compound  space group  system  method  remark  result  lab value
dhcp Al  -  -  DFT (PBE)  -  cell volume per atom 16.6 Å³ per atom  Al (Fm-3m): volume 16.60 Å³/atom (diffraction)
CaTaB4C4  P4/m  -  MACE-MPA-0 (machine-learned potential)  without LO-TO splitting  maximum zone-center phonon frequency (no LO-TO splitting) 1325 cm-1  -
orthorhombic LaScO₃  Pnma, orthorhombic  -  DFT (PBE)  -  E_f -3.54 eV atom⁻¹  -
ScGa₂AlO₆  Cm, monoclinic  -  DFT (PBEsol)  without LO-TO splitting  maximum zone-center phonon frequency (no LO-TO splitting) 742 cm-1  -
Co3NiSi4  R3  -  DFT (PBEsol)  -  cell volume per atom 10.7 Å³ per atom  -
Fe₅Ni  C2/m, monoclinic  +2.4% uniaxial strain along [010], other dimensions held  DFT (PBEsol)  doubtful  energy difference ΔE with respect to the unstrained lattice 3.525 meV per atom  -
NbWO₄  Pmn2₁, orthorhombic  +1.2% biaxial strain in the (001) plane  DFT (PBE)  -  unit-cell parameter a 2.833 angstrom; b 10.12 angstrom; lattice constant c 4.919 angstrom; ρ_calc 8.023 g/cm3; average nearest-neighbour interatomic distance 2.005 angstrom; shortest O–neighbor distance in the first coordination shell 1.980 angstrom  -
GaNbC2  P63mc  -  DFT (PBEsol)  without LO-TO splitting  maximum zone-center phonon frequency (no LO-TO splitting) 777 cm-1  -
gamma′-Ni₃Al  Pm-3m, cubic  -  r2SCAN meta-GGA  -  magnetization M 0.22 Bohr magnetons per atom  saturation moment per atom 0.0575 μB (L12)
Pb₃CoIrO₆  R-3c, rhombohedral  -  PBE+U  -  unit-cell parameter a 10.23 angstrom; lattice constant c 10.88 angstrom  -
AgSn2  Fm-3m  -  r2SCAN meta-GGA  -  cell volume per atom 25.3 Å³ per atom  -
SmPd₂Ga₂  I4/mmm, tetragonal  +1% biaxial strain in the (110) plane  DFT-LDA  -  cell volume per atom 18.0 Å³ per atom  unstrained SmPd2Ga2 (I4/mmm): volume 18.52 Å³/atom (298 K, diffraction)